DFT results

Mg2SnPb3As4 (space group Pm) by PBEsol → E_f -0.2 eV per atom
Ca₃VN₃ (space group No. 63) by PBEsol+DMFT → maximum long-time d-shell magnetic moment in the paramagnetic phase 0.000 μB, largest unscreened (instantaneous) d-shell local moment 1.517 μB
V₂Co₃Ni (space group No. 65) by r2SCAN → lowest optical-branch frequency at the BZ center (negative for an imaginary mode) 144.0 cm^-1
CaZnTa₂N₂O₄ (space group No. 121) by HSE06 → calculated band gap E_g 2.2 eV
Mg2Er (space group Fd-3m) by PBEsol → crystallographic density D_x 4.588 g/cc, average distance from each atom to its closest neighbor 3.197 Å, cell length a 8.550 Å, average nearest-neighbor distance at the 16-coordinate Er site 3.584 Å
CdZn₅Se₂Te₄ (space group No. 156) by PET-OMAD-S (machine-learned potential) → elastic stiffness coefficient c44 18.33 GPa, polycrystalline Poisson's ratio ν (Hill average) 0.313, longitudinal acoustic velocity (polycrystalline average) 3.740 km s⁻¹, transverse acoustic velocity v_T in polycrystalline form 1.950 km s⁻¹, θ_D from the mean sound velocity 216.3 K
SrZnOTe (space group No. 186) by r2SCAN → effective mass of electrons 0.22 m_e
HfTiZnGa (space group I-4m2) by rev-vdW-DF2 → E_f -0.4 eV per atom
AuCu I, uniaxial [110] strain of +1% by r2SCAN → atomic volume 15 Å^3/atom [measured: unstrained AuCu (P4/mmm): volume 14.39 Å³/atom (diffraction)]
In₂GaAlSb₃As (space group No. 1) by r2SCAN → atomic volume 30 Å^3/atom
Mo2Ru3 (space group I4/mmm) by r2SCAN → E_f 0.2 eV per atom
NbVF₆ (space group No. 139), uniaxial [110] strain of +0.5% by PBEsol → density of electronic states g(E) within roughly 0.4 eV on either side of the Fermi level 0.519 states/eV per atom, frequency of the highest optical mode at Γ in the computed cell 545.9 cm^-1, highest spin moment of any atom 1.989 μB, elastic strain energy 0.299 meV atom⁻¹, axial stress under uniaxial loading (tensile positive) 1.211 GPa
SrCa₂Zn₂Ga₂ (space group No. 166) by HSE06 (remark: doubtful: it includes the strain energy of another functional's geometry) → E_f -0.4 eV per atom
open-framework elemental silicon (Si24), uniaxial [010] strain of +0.8% by r2SCAN → atomic volume 22 Å^3/atom [measured: unstrained Si (Fd-3m): volume 20.02 Å³/atom (298 K, diffraction)]
YScInAl (space group P4mm) by PBEsol → density of electronic states g(E) within roughly 0.2 eV on either side of the Fermi level 0.499 states/eV per atom, avg. Fermi velocity v_F 3.349 10⁵ m/s, G_H 31.57 GPa, modulus of elasticity (Hill average) 82.54 GPa, elastic stiffness coefficient c11 83.79 GPa, elastic stiffness coefficient c12 64.23 GPa
Pb₅SnS₄Se₂ (space group No. 164), +2.4% equibiaxial strain in (112̄0) by SevenNet-l3i5 (machine-learned potential) (remark: without LO-TO splitting) → highest phonon wavenumber at q = 0 (without LO–TO splitting) 231 cm^-1
Ir₂Cu₂Ni (space group No. 12) by r2SCAN+SOC → total magnetic moment per atom 0.1 μB/atom
FeMo₅Ge₂ (space group No. 115) by r2SCAN+rVV10 → density of electronic states g(E) within roughly 0.4 eV on either side of the Fermi level 0.576 states/eV per atom, spin polarization P close to the Fermi level 6.47 %, highest spin moment of any atom 2.696 μB
Ag₂S₃Mo₃O₁₆ (space group No. 5) by GW (G₀W₀@r2SCAN) → calculated minimum direct band gap 4.182 eV
CsRbZn₂Sb₂ (space group No. 164) by PBEsol → lowest optical-branch frequency at the BZ center (negative for an imaginary mode) 33.95 cm^-1, average lattice thermal conductivity at 300 K 1.917 W m-1 K-1, κ_L (⊥ c, 300 K) 2.504 W m-1 K-1, c-axis lattice thermal conductivity at 300 K 0.742 W m-1 K-1, lattice thermal conductivity (κ_xx + κ_yy + κ_zz)/3 at 300 K with one isotope per element 1.951 W m-1 K-1
Li₂Be₂PSb (space group No. 99), using the Li₂Be₂PAs cell parameters by HSE06 → calculated band gap E_g 1.0 eV
Cd₂ZrO₄ (space group No. 74), using the Mg₂ZrO₄ cell parameters by r2SCAN → average distance from each atom to its closest neighbor 2.041 Å, mean radius of the first coordination shell around the cadmium site 2.114 Å
Sm₂Ag₂ZnHgGa₄ (space group No. 21) by rVV10+U → density of electronic states g(E) within roughly 0.2 eV on either side of the Fermi level 0.492 states/eV per atom, spin polarization P close to the Fermi level -2.52 %, highest spin moment of any atom 5.940 μB
La₂MgScNi₄Ga₄ (space group No. 12) by N12 → E_f -0.6 eV per atom